When Sc4GaN5 in R-3m is calculated with PET-OMat-S (machine-learned potential), the isotropic shear modulus μ (Hill approximation) is 107.8 GPa, the E_VRH is 273.6 GPa, the C11 is 388.2 GPa, the C12 is 121.2 GPa, the C13 is 89.66 GPa and the C33 is 400.6 GPa. We ran HSE06@PBE on a sheet of GeBi2Se2Te2 and found that its calculated E_gap is 0.39 eV. When WTaGe2 in P4/mmm is calculated with PBEsol, the calculated E_gap is 0.00 eV. We ran PET-OMAD-S (machine-learned potential) on ZrTiO4 in Cmmm (-0.5% biaxial strain in the (001) plane) and found that its E_strain is 0.648 meV atom⁻¹ and its mean in-plane stress σ∥ (positive = tensile) is -1.789 GPa. We ran PBE+D3(BJ) on Ga4TeSeS2 in P3m1 (-1.2% biaxial strain in the (0001) plane) (remark: without LO-TO splitting) and found that its ω_max(Γ) is 337 1/cm. When Ti2ZrHfO8 in C222 (+0.75% biaxial strain in the (001) plane) is calculated with PBEsol, the volume is 12.7 Å3/atom. We ran PBE+D3(BJ) on Bi2Te in P-3m1 and found that its volume is 33.5 Å3/atom. We ran r²SCAN+D3(BJ) on Zr2HfS3Se3 in P3m1 and found that its me* is 0.61 m0. We ran SCAN on WZrSnSe6 in P3m1 (at 2 GPa) and found that its density of states N(E) averaged over approximately EF ± 0.2 eV is 0.212 states/eV per atom. We ran r2SCAN on NaCl (sodium chloride) and found that its volume is 21.8 Å3/atom. When it is measured, the volume is 22.19 Å³/atom (diffraction). We ran MACE-MPA-0 (machine-learned potential) on AlScYN3 in P3m1 and found that its formation energy is -1.51 eV/atom. When LiF (lithium fluoride) is calculated with PBE, the calculated E_gap is 9.88 eV. In the lab, it shows a band gap of 14.2 eV. We ran r2SCAN on a sheet of GeSe (+1.5% biaxial strain in its plane) and found that its ionization potential is 4.92 eV. We ran r2SCAN on MoW4V3Zr2 in Cmm2 and found that its calculated E_gap is 0.00 eV. We ran WC on GaPb in I-4m2 and found that its density of states N(E) averaged over approximately EF ± 0.2 eV is 0.594 states/eV per atom and its average vF is 10.20 10⁵ m/s. We ran r2SCAN on LaBa2SbO6 in R-3 and found that its C33 is 179.7 GPa and its C44 is 40.27 GPa.